First-principles data

We ran DFT (r2SCAN) on BaBi₂Pd₂ in P4/mmm, no. 123 and found that its volume per atom is 27.8 A^3/atom. We ran revPBE+D3(BJ) on SSe₂TeZn₄ in Amm2, no. 38 and found that its harmonic mean of the directional hole effective masses is 0.254 m0. We ran r2SCAN+rVV10 on NaCl-type cadmium monosulfide (input structure: Pmmn, No. 59) (remark: doubtful: it includes the strain energy of another functional's geometry) and found that its ΔEf is -0.77 eV per atom. Measurements on CdS (greenockite, P63mc) find a formation enthalpy of -0.839 eV/atom (298.15 K). When AlAs₂B in R3m, no. 160 (+2.4% uniaxial deformation along [11̄00]) is calculated with DFT (PBE), the lattice parameter along the a axis is 3.782 angstrom, the c-axis length is 18.67 angstrom, the D_calc is 4.101 g/cm³, the nearest-neighbor distance averaged over all atoms is 2.202 angstrom, the min. As–1NN distance is 2.088 angstrom and the first-shell As bond distance (max.) is 2.486 angstrom. We ran DFT-LDA on MoO₅Zr in Pm, no. 6 and found that its ΔEf is -2.81 eV per atom. When B2 CaCd in Pm3̄m, no. 221 is calculated with DFT-LDA, the DOS near EF (about ±0.4 eV) is 0.646 states/eV per atom. We ran BLYP on C₂Mo₃N₂Nb in Pm, no. 6 ((010)-plane biaxial strain: -0.8%) and found that its DOS near EF (about ±0.2 eV) is 0.292 states/eV per atom, its strain energy is 3.073 meV atom⁻¹ and its mean in-plane stress σ∥ (positive = tensile) is -5.557 GPa. We ran DFT (r2SCAN) on SnGeSi in P3m1 and found that its volume per atom is 25.7 A^3/atom. When Al2SeS in P-6m2 is calculated with DFT-LDA (remark: without LO-TO splitting), the highest optical phonon frequency at Γ is 486 1/cm. When MoSi₆TaV in P2, no. 3 is calculated with DFT (PBE), the lattice parameter along the a axis is 4.677 angstrom, the cell length b is 6.497 angstrom, the c-axis length is 4.686 angstrom, the D_calc is 6.650 g/cm³, the nearest-neighbor distance averaged over all atoms is 2.523 angstrom and the β (conventional cell) is 119.5 °. When O₆SnSr₂Ti in I4/m, no. 87 (+2% uniaxial deformation along [001]) is calculated with DFT (PBE), the average Poisson strain is -0.587 %. When Ga2BAs3 in Imm2 is calculated with DFT (PBE), the first-shell As bond distance (max.) is 2.491 angstrom. When tetragonal PdO in P42/mmc is calculated with PET-OMat-S (machine-learned potential) (remark: without LO-TO splitting), the highest optical phonon frequency at Γ is 604 1/cm. In experiments on it, the highest zone-centre phonon is 651 cm⁻¹ (single crystal, polarized Raman scattering). When Ge₂Sb₂Se₅ in Cm, no. 8 is calculated with DFT-LDA (remark: doubtful: it includes the strain energy of another functional's geometry), the ΔEf is -0.18 eV per atom. We ran DFT (PBE) on GeO₈Si₂Sn in P2/m, no. 10 ((001)-plane biaxial strain: -2.4%) and found that its computed direct gap Eg,dir is 2.546 eV. We ran DFT (PBEsol) on Cl₂La₂P₂Sr in Cc, no. 9 and found that its harmonic mean of the directional hole effective masses is 0.673 m0. When CdHgSe2 in P-4m2 (-1% biaxial strain in the (001) plane) is calculated with revPBE, the strain energy is 0.665 meV atom⁻¹ and the mean in-plane stress σ∥ (positive = tensile) is -0.331 GPa. We ran WC on AgIr in P6̄m2, no. 187 and found that its computed electronic band gap is 0.00 eV. When PtSnTh in F4̄3m, no. 216 is calculated with SCAN, the computed electronic band gap is 0.81 eV. When ordered GaSe₀.₂₅S₀.₇₅ in P3m1, no. 156 (biaxially strained by +1.5% in the (0001) plane, cell otherwise fixed) is calculated with PET-OMat-S+D3(BJ) (machine-learned potential), the strain energy is 4.149 meV atom⁻¹ and the mean in-plane stress σ∥ (positive = tensile) is 1.907 GPa. We ran PET-OMat-S (machine-learned potential) on fluorite-type PtAl2 in Fm-3m and found that its lowest Γ-point phonon frequency excluding acoustic modes (imaginary reported as negative) is 216.2 1/cm. When AgCuIn₅Sn in P4mm, no. 99 is calculated with LAK (remark: doubtful), the DOS near EF (about ±0.2 eV) is 0.330 states/eV per atom. We ran MACE-MPA-0 (machine-learned potential) on Mo₆NbW in Pmmm, no. 47 and found that its volume per atom is 16.0 A^3/atom. When Al₃B₂GaN₆ in P3m1, no. 156 is calculated with DFT (r2SCAN) (remark: doubtful: it includes the strain energy of another functional's geometry), the ΔEf is -1.01 eV per atom. When ordered Si₀.₅Ge₂.₅P₄ in Pm, no. 6 is calculated with DFT (PBE), the volume per atom is 23.3 A^3/atom. We ran DFT-LDA on C₇Ta₆Zr in Immm, no. 71 and found that its DOS near EF (about ±0.4 eV) is 0.308 states/eV per atom. We ran r2SCAN+D3(BJ) on BrKO₃ in R3m, no. 160 (+2.4% uniaxial deformation along [11̄00]) and found that its lowest Γ-point phonon frequency excluding acoustic modes (imaginary reported as negative) is 93.01 1/cm, its average high-frequency dielectric constant is 2.819 and its mean long-wavelength refractive index is 1.679. Measurements on unstrained BrKO3 (R3m) find a refractive index of 1.678 (powder, at 589 nm, in the basal plane, grain immersion). When C₅Si₄Ti in Imm2, no. 44 is calculated with GFN1-xTB (tight binding), the computed electronic band gap is 0.88 eV. We ran DFT (r2SCAN) on CuGe in P6/mmm, no. 191 and found that its DOS near EF (about ±0.2 eV) is 0.402 states/eV per atom. We ran DFT-LDA on Y2Sc4InN7 in Cm (-2.25% uniaxial strain along [100]) and found that its volume per atom is 11.9 A^3/atom. When RuSi in P63/mmc (started as NiAs type) is calculated with DFT (PBEsol), the volume per atom is 14.0 A^3/atom. When In2PAs in R3m is calculated with HSEsol, the computed electronic band gap is 0.49 eV.